Simulation summary

- HfPt2S2Se4 [Cm, monoclinic]: TASK calculated bandgap 1.15 eV
- MnCuSn [I4mm, tetragonal], at a pressure of 8 GPa: PBEsol magnetization M 1.03 μB/atom
- Ti2NiPt [Pmm2, orthorhombic], at a pressure of 2 GPa: SOGGA11 volume 15.0 Å³ per atom
- Cu4CdHgSn2Se4Te4 [Amm2], on the lattice of Cu4ZnHgSn2Se4Te4: r2SCAN mean NN distance 2.505 Å, average nearest-neighbor distance at the 4-coordinate Cd site 2.731 Å
- RbCaH3 [Pm-3m], +2.4% biaxial strain in the (001) plane, other dimensions held: PBEsol+D3(BJ) (remark: doubtful) mh* (harmonic average over directions) 1.277 m0
- AlGa3Sn4O14 [P1, triclinic]: HSE06 calculated bandgap 3.35 eV
- LiYbTe2 [R-3m, rhombohedral]: PBEsol single-crystal elastic constant C13 20.60 GPa, single-crystal elastic constant C33 58.64 GPa, single-crystal elastic constant C44 20.68 GPa, Voigt-Reuss-Hill Poisson ratio ν_VRH 0.238, speed of sound (longitudinal, polycrystalline) 3.199 km s⁻¹, transverse acoustic velocity vT in polycrystalline form 1.877 km s⁻¹
- germanium monotelluride [P63/mmc, hexagonal]: HSE12s calculated bandgap 0.00 eV; vs measured: GeTe (amorphous): optical gap = 0.7 eV (298 K, Tauc extrapolation, optical absorption)
- Cd4HgS4Te [Imm2]: WC calculated bandgap 0.31 eV
- Sr2SnBr8 [C2/m]: r2SCAN volume 33.8 Å³ per atom
- Mg3LaSc2 [P4/mmm]: SevenNet-l3i5 (machine-learned potential) (remark: doubtful: it relaxed to a cell whose proportions differ from the given one's by over 8%) Hill shear modulus 14.74 GPa, E_Hill 39.83 GPa, single-crystal elastic constant C11 48.79 GPa, single-crystal elastic constant C12 42.55 GPa, single-crystal elastic constant C13 41.47 GPa, single-crystal elastic constant C33 54.20 GPa
- Ir2NiSn [P4/mmm]: r2SCAN (remark: without LO-TO splitting) maximum zone-center phonon frequency (no LO-TO splitting) 221 cm-1
- Hf3TiRh4Si4 [Cm, monoclinic]: HSE12 (remark: doubtful: it includes the strain energy of another functional's geometry) E − E(Pm ordering) 1.105 meV per atom
- C6H4BClF3NO2 [C2/c, monoclinic]: rVV10 (remark: doubtful) me* 5.71 m0
- NiAu5Ag2 [I4/mmm, tetragonal]: HSE06 density of electronic states g(E) within roughly 0.2 eV on either side of the Fermi level 0.268 states/eV per atom
- ScTi2Cr3 [P4/mmm, tetragonal]: SevenNet-l3i5 (machine-learned potential) (remark: not the ground state; without LO-TO splitting) maximum zone-center phonon frequency (no LO-TO splitting) 246 cm-1
- Nb2Sn3S2Se8 [P3m1]: r2SCAN+rVV10 enthalpy of formation -0.64 eV per atom
- NpB2Ge [R-3m, rhombohedral]: HSE06 magnetization M 0.92 μB/atom
- Cs2MnF6 [P-3m1]: PBEsol calculated bandgap 2.48 eV
- CdHg2Te3 [P-3m1, trigonal]: mBEEF calculated bandgap 0.00 eV
- Co3Zn2Sn [P-3m1, trigonal], with the lattice vectors of Co3Zn2Ge: PBEsol density of electronic states g(E) within roughly 0.2 eV on either side of the Fermi level 0.405 states/eV per atom
- Ba3As2Sb [P-62m, hexagonal], (10-10) biaxial strain, ε = -3.6%: B1WC calculated bandgap 0.94 eV
- GePb2C2Sn [I-4m2, tetragonal]: HSE06 calculated bandgap 0.00 eV
- CaBi2O6 [P-31m], +0.5% biaxial strain in the (10-10) plane: r2SCAN calculated bandgap 1.52 eV
- Mg2Zr2Mn [I4/mmm], -1% uniaxial strain along [110]: PBEsol density of electronic states g(E) within roughly 0.2 eV on either side of the Fermi level 0.755 states/eV per atom, total energy per atom referenced to zero strain 0.045 meV per atom, uniaxial tensile stress (negative in compression) -0.154 GPa
- bismuth oxyselenide [I4/mmm, tetragonal], [100] axis strained uniaxially by -1.6%: HSE06 calculated bandgap 1.12 eV
- TaSn2 [P6422, hexagonal]: PBEsol volume 20.1 Å³ per atom; vs measured: TaSn2 (Fddd): volume = 22.04 Å³/atom (diffraction)
- ScPt5Sb [P4/mmm, tetragonal], at a pressure of 3 GPa: SCAN+rVV10 density of electronic states g(E) within roughly 0.2 eV on either side of the Fermi level 0.179 states/eV per atom
- HgZn4Te5 [R3m, rhombohedral]: PBEsol me* 0.05 m0
- CrRuCo4Al2 [R-3m, rhombohedral]: SevenNet-0 (machine-learned potential) (remark: without LO-TO splitting) maximum zone-center phonon frequency (no LO-TO splitting) 325 cm-1
- NaAu3HfTe4 [P-43m, cubic]: PBEsol volume 30.1 Å³ per atom
- Hf4MoIr3 [I4/mmm]: PET-OMat-S (machine-learned potential) (remark: without LO-TO splitting) maximum zone-center phonon frequency (no LO-TO splitting) 211 cm-1